Simulation summary

At the DFT (PBEsol) level, L12 Ag3Au (Pm-3m) (on the lattice of Ag3In) shows a mean distance to the nearest neighbour of 2.927 Å and a mean distance from the Au site to its 12 nearest neighbours of 2.927 Å.
According to RPBE, Mo3Ag (P2/m) ([100] axis strained uniaxially by -1.5%) has a volume of 16 Å³ per atom.
According to DFT (PBE), Si3P4 (P63/m) has a bulk modulus of 76 GPa.
According to PET-MAD-S 1.6 (machine-learned potential), In2Ga5As7 (P1) (+2.4% biaxial strain in the (100) plane, other dimensions held) has an energy relative to the unstrained cell of 12.46 meV/atom and a mean in-plane stress, positive in tension of 3.191 GPa.
At the SevenNet-l3i5 (machine-learned potential) level, α-NaS shows a volume of 23 Å³ per atom. Experimentally, NaS (R-3m) has a volume of 26.23 Å³/atom (diffraction).
According to LDA (VWN), cubic Ni4N (+0.5% (110) biaxial strain) has a density of states within about 0.2 eV of the Fermi level of 1.585 states/eV per atom, a spin polarisation near the Fermi level of -39.75 % and a largest spin moment on one atom of 0.591 μB.
At the DFT (PBEsol) level, LiAgF4 (P21/c) ([100] axis strained uniaxially by +3%) shows a calculated band gap of 1.6 eV.
According to r2SCAN+rVV10, SnSi2C3 (P3m1) has a calculated band gap of 0.0 eV.